First-principles data

We ran PBE on GaAl2N3 in P3m1 (-0.5% biaxial strain in the (0001) plane) and found that its electron band mass is 0.28 mₑ. When ordered Sn0.25Si0.75C in Amm2 (+1.6% uniaxial strain along [100]) is calculated with PBEsol, the reciprocal of the direction-averaged inverse hole effective mass is 0.449 mₑ, the E_strained − E_unstrained is 3.295 meV atom⁻¹ and the σ (uniaxial, tension positive) is 5.671 GPa. When BaB2ZrO6 in R-3 (+2% biaxial strain in the (0001) plane) is calculated with PBEsol, the unit-cell edge length a is 5.273 Å, the lattice constant c is 16.34 Å, the density is 4.381 g/cc, the average nearest-neighbor distance is 1.598 Å, the min. O–1NN distance is 1.382 Å and the largest O–ligand distance in the first coordination shell is 1.382 Å. We ran EAM (force field) on Ti2CuAl in P4/mmm (+3.6% shear strain between [001] and [110]) and found that its E_strained − E_unstrained is 2.951 meV atom⁻¹ and its τ_shear is 1.631 GPa. When ordered Ba0.5Sr0.5TiO3 in Amm2 (on the lattice of BaSrZr2O6) is calculated with r2SCAN, the electron band mass is 1.20 mₑ. We ran PBEsol on orthorhombic nickel monosilicide in Pnma and found that its unit-cell edge length a is 5.115 Å, its cell length b is 3.354 Å, its lattice constant c is 5.506 Å, its density is 6.102 g/cc and its average nearest-neighbor distance is 2.264 Å. In the lab, it shows a = 5.15, b = 3.35, c = 5.6 Å (powder, X-ray diffraction, on the paper's own axes) and a density of 5.92 g/cm³ (orthorhombic, theoretical density). We ran MACE-MPA-0 (machine-learned potential) on Pt2LiIn in P4/mmm and found that its stiffness matrix element C44 is 60.59 GPa, its ν (Hill average) is 0.310, its speed of sound (longitudinal, polycrystalline) is 3.852 km s⁻¹, its transverse elastic wave velocity in the polycrystal is 2.021 km s⁻¹ and its Debye temperature derived from elastic moduli is 267.2 K. When LiAl3 in P63/mmc is calculated with PET-OMat-S (machine-learned potential), the cell volume per atom is 16 A^3/atom. When CaMn2Ni in C2/m is calculated with PBE, the E_form is 0.1 eV atom⁻¹. We ran GLLB-SC on thortveitite-type yttrium disilicate (+0.75% biaxial strain in the (100) plane) and found that its calculated E_gap is 8.9 eV. When fluorite-type CoSi2 in Fm-3m (-1.5% biaxial strain in the (001) plane) is calculated with LDA, the cell volume per atom is 12 A^3/atom. Experimentally, unstrained CoSi2 (Fm-3m) has a volume of 12.87 Å³/atom (diffraction). When CdCuAl2 in P-3m1 is calculated with PBE (remark: without LO-TO splitting), the top zone-centre optical mode is 276 cm⁻¹. We ran PBEsol on Ta5SbAs3 in Cm (+1% biaxial strain in the (001) plane) and found that its average DOS within approximately ±0.2 eV of the Fermi level is 0.349 states/eV per atom, its E_strained − E_unstrained is 3.093 meV atom⁻¹ and its direction-averaged in-plane stress σ_ip (positive for tension) is 2.556 GPa. When Mo4Cr2CN5 in P3m1 (-1.2% biaxial strain in the (0001) plane) is calculated with PBEsol, the calculated E_gap is 0.0 eV. We ran PET-OMAD-S (machine-learned potential) on PbGe in F-43m (at 4.5 GPa) and found that its cell volume per atom is 29 A^3/atom. We ran r2SCAN on Sn2CO6 in C2 and found that its electron band mass is 0.34 mₑ. When VSnAs2Cl2 in P2/m is calculated with rVV10, the net magnetic moment μ is 0.1 Bohr magnetons per atom. We ran PET-MAD-S 1.6 (machine-learned potential) on CoNiSi4 in R-3m and found that its cell volume per atom is 13 A^3/atom. We ran PBEsol on LaHfNO2 in Pmma (at 6 GPa) and found that its cell volume per atom is 13 A^3/atom. We ran PBEsol on CaFe2PAs in I4mm (-1% uniaxial strain along [100]) and found that its average DOS within approximately ±0.2 eV of the Fermi level is 0.482 states/eV per atom, its E_strained − E_unstrained is 1.111 meV atom⁻¹ and its σ (uniaxial, tension positive) is -2.200 GPa. We ran GFN1-xTB (tight binding) on GeSi2N4 in Pm (+1.5% uniaxial strain along [010], other dimensions held) and found that its calculated E_gap is 3.8 eV. We ran PBE on ordered Cd0.25Zn0.75S0.75Se0.25 in Cm (+1.6% biaxial strain in the (001) plane) and found that its electron band mass is 0.13 mₑ. We ran PBEsol on Li3MoF6 in Fm-3m (at 15 GPa) and found that its largest single-site spin moment (m_max) is 2.445 Bohr magnetons. We ran LDA on GeBi4Te7 in P-3m1 (remark: doubtful: it includes the strain energy of another functional's geometry) and found that its E_form is -0.2 eV atom⁻¹. Experiment gives it a formation enthalpy of -191 kJ/mol (quantitative DTA).